tetragonal Sr$_3$MgO$_4$ [P4/mmm, #123] | SevenNet-0 (machine-learned potential) | average volume per atom: 16 Å³ per atom
trigonal tin dioxide (SnO$_2$) [P3$_2$21, #154] | GGA-PBEsol | computed smallest direct gap: 1.842 eV [expt.: SnO2 (P42/mnm): band gap = 3.6 eV (300 K, optical)]